According to r2SCAN+rVV10, Y2MnGa3 in P63/mmc, No. 194 has a formation energy from the elements of -0.62 eV per atom.
At the HSE06 level, a (11-20)-oriented surface of Nb4B2SnS in P-6m2, No. 187 (film thickness 6.6 Å) shows a calculated bandgap energy of 0.00 eV.
According to HISS, Sr2MgPd4Sb3 in P-4m2, No. 115 has an electronic density of states near the Fermi level (within about 0.4 eV) of 0.309 states/eV per atom.
According to PBEsol, a neutral O interstitial in L12 CrNi3 in Pm-3m (32-atom cell) has a largest displacement of a host atom of 0.113 Å.
According to HSE06, the (010) surface of La2RuFeSi4 in Amm2 (8.4 Å film) has an electronic density of states near the Fermi level (within about 0.2 eV) of 0.281 states/eV per atom, a near-EF spin polarization of 17.78 % and a max. atomic spin moment ms of 2.600 μ_B.
According to HSE06, Cu substituting for Zn in Rb3ZnH5 in I4/mcm, No. 140 (1/4 substitution) has a net spin magnetic moment per cell of 1 μ_B and a max. atomic spin moment ms of 0.510 μ_B.
At the PET-OMat-S (machine-learned potential) level, InGa4P5 in I-4m2, No. 119 shows a G_VRH of 43.61 GPa, a VRH-averaged elastic modulus E of 108.9 GPa, an elastic constant C11 of 137.3 GPa, an elastic constant C12 of 26.57 GPa, an elastic constant C13 of 52.11 GPa and an elastic constant C33 of 113.5 GPa.
According to HSEsol, a (10-10)-oriented surface of YNi2Ge in P63/mmc, No. 194 (film thickness 7.0 Å) has an electronic density of states near the Fermi level (within about 0.2 eV) of 0.483 states/eV per atom.
According to HSE06, the (100) surface of LaYO2Te in I4mm (4.0 Å film) has an electron affinity of 1.64 eV.
At the PBEsol level, the (100) surface of CePdAl3 in I4mm (4.3 Å film) shows an E_vac − EF of 4.25 eV.
According to r2SCAN, Y5Si3 in I4/mcm has an electronic density of states near the Fermi level (within about 0.4 eV) of 0.998 states/eV per atom.
According to HSEsol, a thin (10-10)-oriented layer of Fe3Ga (approximately 13 Å thick) has a net magnetic moment μ of 2.03 μ_B/atom.
According to DSH, Ag substituting for Mg in Li2CaMgCl6 in R3, No. 146 (1/4 substitution) has a calculated largest Eg near the Fermi energy of 5.126 eV, a net spin magnetic moment per cell of 1 μ_B and a max. atomic spin moment ms of 0.500 μ_B.
At the HSE06 level, a (100) film of TaW4Mo4 (about 10 Å thick (on the ordered crystal's own axes), with Cr for the outermost Mo) (remark: doubtful: the result may owe much to the strain of another method's geometry) shows an electronic density of states near the Fermi level (within about 0.2 eV) of 0.516 states/eV per atom, a near-EF spin polarization of 3.00 % and a max. atomic spin moment ms of 3.514 μ_B.
At the HSEsol level, the (0001) surface of MoRu2 in P63/mmc (13.0 Å film) shows an E_vac − EF of 4.61 eV.
According to PBEsol, VW3Rh8 in C2/m, No. 12 (remark: doubtful: it relaxed to a cell whose proportions differ from the given one's by over 8%) has a volume of 14.0 Å³/atom.
According to HSE06, MnO2 in Fd-3m (remark: not the ground state) has a calculated bandgap energy of 3.11 eV. Experiment gives MnO2 (β, P42/mnm) a band gap of 0.26 eV.
At the SOGGA level, a (10-10)-oriented surface of SrAgCu2Sb2 in P-3m1, No. 164 (film thickness 3.8 Å) (remark: doubtful) shows an E_vac − EF of 4.11 eV.
At the PBEsol level, TaNbW4Mo2 in P-4m2, No. 115 shows a formation energy from the elements of -0.10 eV per atom.
At the HSE06 level, Se substituting for Si (site 2 of 2) in y-yttrium disilicate (1/8 substitution) shows a lattice parameter along the a axis of 5.028 Å, a b-axis lattice constant of 8.031 Å, a cell length c of 7.436 Å, an average nearest-neighbor distance at the 4-coordinate dopant site of 1.997 Å and a relative change in volume per atom of 0.232 %.
At the r2SCAN level, a (11-20)-oriented surface of BaAuSn in P63/mmc, No. 194 (film thickness 9.4 Å) shows an average distance from each atom to its closest neighbor of 2.954 Å, a separation of the film's two opposite outermost atomic planes of 7.549 Å and a shortest nearest-neighbor distance of 2.677 Å.
At the r2SCAN level, Sb substituting for Bi in In2PBi in I-42d, No. 122 (1/8 substitution) shows an energy of substitution of -0.35 eV.
According to HISS, Na2GeSe3 in P21/c has a calculated largest Eg near the Fermi energy of 3.161 eV and a calculated electronic gap between occupied and empty levels of 3.161 eV. Experiment gives it a band gap of 2.6 eV (absorption edge in optical transmission).
At the rVV10 level, PtNb2Se6 in C2/m shows a minimum optical phonon frequency ω_min at the Γ point (imaginary modes negative) of 50.96 cm⁻¹.
According to HISS, a (001)-oriented surface of ScAu8Ga2 in C2/m, No. 12 (film thickness 13.0 Å) has an E_vac − EF of 4.40 eV.
At the AM05 level, Co3Cu5 in R-3m shows an electronic density of states near the Fermi level (within about 0.4 eV) of 0.859 states/eV per atom, a near-EF spin polarization of -59.42 % and a max. atomic spin moment ms of 1.583 μ_B.
At the r2SCAN+SOC level, vanadium substituting for W (site 2 of 2) in Ta2W3C5 in Cm, No. 8 (1/9 substitution) shows an electronic density of states near the Fermi level (within about 0.4 eV) of 0.531 states/eV per atom.
According to rVV10, W2ReS4Se2 in Cm, No. 8 has a volume of 19.4 Å³/atom.
At the r2SCAN level, LaAgSeTe in P21/c shows a formation energy from the elements of -1.42 eV per atom.
According to r2SCAN, Ca substituting for Mg in MgV2O4 in I41/amd, No. 141 (1/4 substitution) (remark: not the ground state) has an electronic density of states near the Fermi level (within about 0.4 eV) of 0.401 states/eV per atom, a near-EF spin polarization of 99.92 %, a net spin magnetic moment per cell of 16 μ_B and a max. atomic spin moment ms of 1.672 μ_B.
At the optB86b-vdW level, a (10-11)-oriented surface of Sc2Ag2C in R-3m, No. 166 (film thickness 11.2 Å) shows an electronic density of states near the Fermi level (within about 0.2 eV) of 0.609 states/eV per atom.
According to PBEsol, Cu2HgSiSeTe3 in Cm, No. 8 has a formation energy from the elements of -0.12 eV per atom.